Within PBE, Al2 Ni1 Ti1 (space group I4/mmm) (+4.5% strain applied along the [001] axis) (remark: without LO-TO splitting) is found to have a highest optical phonon frequency at Γ of 354 cm-1.
Within PET-OMat-S (machine-learned potential), O5 Ru1 W1 (space group Pmma) (remark: without LO-TO splitting) is found to have a highest optical phonon frequency at Γ of 790 cm-1.
Within MACE-MPA-0 (machine-learned potential), Au2 In2 Sb1 Sn1 (space group P-4m2) (remark: without LO-TO splitting) is found to have a highest optical phonon frequency at Γ of 126 cm-1.
Within MACE-MPA-0 (machine-learned potential), Bi2RuScO6 (space group R3) (remark: without LO-TO splitting) is found to have a highest optical phonon frequency at Γ of 573 cm-1.
Within MACE-MPA-0+D3(BJ) (machine-learned potential), CdI2-type tin(IV) selenide (-1.5% strain applied along the [0001] axis) (remark: without LO-TO splitting) is found to have a highest optical phonon frequency at Γ of 212 cm-1.
GaAlO3 (space group R-3) (-1.6% biaxial strain in the (0001) plane) was studied in PET-MAD-S 1.6+D3(BJ) (machine-learned potential) (remark: without LO-TO splitting), where its highest optical phonon frequency at Γ equals 748 cm-1.
Within PET-OMAD-S (machine-learned potential), Sn2PbSi (space group R3m) (remark: without LO-TO splitting) is found to have a highest optical phonon frequency at Γ of 290 cm-1.
Al1 As3 Ga2 (space group Imm2) (+1.6% strain applied along the [010] axis) was studied in GFN1-xTB (tight binding) (remark: without LO-TO splitting), where its highest optical phonon frequency at Γ equals 319 cm-1.
Measurements on Si0.5Ge0.5 (diamond-type random alloy, Fd-3m) find a highest zone-centre phonon of 490 cm⁻¹ (film, 300 K, Raman scattering). Ge1 Si1 (space group I-4m2) ((001) biaxial strain, ε = -1.6%) was studied in Tersoff (force field) (remark: without LO-TO splitting), where its highest optical phonon frequency at Γ equals 520 cm-1.
antifluorite K2Se (space group Fm-3m) was studied in LDA (remark: without LO-TO splitting), where its highest optical phonon frequency at Γ equals 133 cm-1.
Al3 As1 P2 (space group P3m1) (-0.75% strain applied along the [0001] axis) was studied in LDA (remark: without LO-TO splitting), where its highest optical phonon frequency at Γ equals 446 cm-1.
Pb4SSe3 (space group P4/mmm) (-4.5% uniaxial strain along [001]) was studied in r2SCAN (remark: without LO-TO splitting), where its highest optical phonon frequency at Γ equals 221 cm-1.